DFT results

* Ca4MgPb3 in I4/mcm: r²SCAN shear modulus μ 17 GPa, Young's modulus 43 GPa
* TlAc3O6 in Cmc21: HSE06 calculated VBM–CBM gap 2.93 eV
* Tl2CuAsO4 in P2_1: r²SCAN+U+rVV10 bulk elastic modulus 41 GPa
* In3AlAs4 in P-43m: G0W0@r²SCAN electron energy at the onset of rapid impact ionization from G0W0 5.75 eV, calculated E_g (G0W0, as used in the ionization rates) 1.10 eV, onset energy of fast impact ionization for holes (G0W0) 4.3 eV, G0W0 electron lifetime at 15 eV above the CBM 0.50 fs
* LiY6Ni2 in Immm: r²SCAN calculated VBM–CBM gap 0.00 eV
* Ba2NiWO6 in Fm-3m: r²SCAN+U maximum local moment m_max 1.73 Bohr magnetons, magnetization 0.00 T, lowest energy among non-FM spin configurations, referenced to FM -12 meV per magnetic atom; vs experimental value: ordered moment 2.3 μB (perovskite, for Ni, neutron diffraction)
* BaPo in Fm-3m: r²SCAN+rVV10 formation energy per atom -1.86 eV atom⁻¹
* Y4Al4O11 in P1, (001) facet: r²SCAN (remark: may be polar) surface energy per unit area 1.79 J/m²
* Y3NiGe2 in Pnma: GGA-PBEsol cell volume per atom 21.6 Å^3/atom
* ErHPo in P-6m2, (10-10) facet: r²SCAN (remark: may be polar) surface energy per unit area 0.85 J/m²
* N3SO2F in P212121: r²SCAN+rVV10 cell volume per atom 14.3 Å^3/atom
* Na5Mg3Sb2O10 in P1: r²SCAN+U density 4.31 g cm⁻³, E_hull (compound itself excluded from the hull) 95 meV/atom
* Hf3Tc2In in P4/mmm: r²SCAN bulk elastic modulus 150 GPa
* HoGeSi in Cmcm, (061) facet: r²SCAN WF 4.36 eV
* Tc4Al11 in P-1: r²SCAN magnetic moment per atom 0.00 Bohr magnetons per atom
* MgHgTe2 in I-42d, temperature: 300: Boltzmann equation in the hybrid HSE06 average κ_L at 300 K (HSE06, BTE) 1.22 W/(m·K), lowest directional lattice thermal conductivity at 300 K from the Boltzmann transport equation with HSE06 1.20 W/(m·K), ratio of largest to smallest principal lattice thermal conductivity at 300 K from the phonon Boltzmann equation at the HSE06 level 1.03, average phonon linewidth as a percentage of frequency at 300 K from a BTE calculation at the HSE06 level 3.12 %
* Ca3Ti2O7 in Cmcm: MPB, on r²SCAN with the gap of HSE06 short-wavelength limit of anomalous group-velocity dispersion in a waveguide 685 nm
* Ni4SnAs3 in P-6m2: r²SCAN density 8.12 g cm⁻³, E_hull (compound itself excluded from the hull) 31 meV/atom, cohesive energy 4.07 eV atom⁻¹, electronic density of states at the Fermi level N(E_F) 0.44 per eV per atom
* orthorhombic PtSi in Pnma: r²SCAN formation energy per atom -0.69 eV atom⁻¹; vs experimental value: formation enthalpy -120 kJ/mol (298.15 K)
* Ba2MnO3 in C2/c, temperature: 300: Boltzmann equation in the hybrid HSE06 (remark: without scattering by spins) average κ_L at 300 K (HSE06, BTE) 1.69 W/(m·K), lowest directional lattice thermal conductivity at 300 K from the Boltzmann transport equation with HSE06 1.54 W/(m·K), ratio of largest to smallest principal lattice thermal conductivity at 300 K from the phonon Boltzmann equation at the HSE06 level 1.23
* Pd3Bi2 in Ibam: r²SCAN magnetic moment per atom 0.00 Bohr magnetons per atom
* Ru5Rh3 in Pmm2: r²SCAN+rVV10 shear modulus μ 168 GPa, Young's modulus 430 GPa
* Ti2V2C3 in C2/m: isotropic Eliashberg theory in r²SCAN isotropic Migdal–Eliashberg critical temperature 0.0 K
* Cd2BeTe3 in Cc: strained cells' stresses (r²SCAN+rVV10) longitudinal elastic modulus (AMSET input) 74 GPa
* MnVS3 in R-3: r²SCAN cell volume per atom 17.7 Å^3/atom
* YMn4Ga4Al4 in I4/mmm: r²SCAN maximum local moment m_max 2.93 Bohr magnetons, magnetization 0.63 T, abs((N_↑ − N_↓)/(N_↑ + N_↓)) at E_F 27 %, lowest energy among non-FM spin configurations, referenced to FM 10 meV per magnetic atom
* Ca2MnTiO6 in P2_1/c: r²SCAN+U shear modulus μ 114 GPa, Young's modulus 287 GPa
* Hf2AlSi in Amm2: linear response in r²SCAN electron-phonon coupling constant λ (r2SCAN) 0.30
* Cd4OS3 in Pmn2_1, (230) facet: r²SCAN surface energy per unit area 0.48 J/m²
* Pr2NiMnO6 in P21/c: r²SCAN+U cell volume per atom 11.6 Å^3/atom
* TiTa6W5 in Immm, (101) facet: r²SCAN surface energy per unit area 3.14 J/m²
* Cr2Ru in I4/mmm: GGA-PBEsol bulk elastic modulus 296 GPa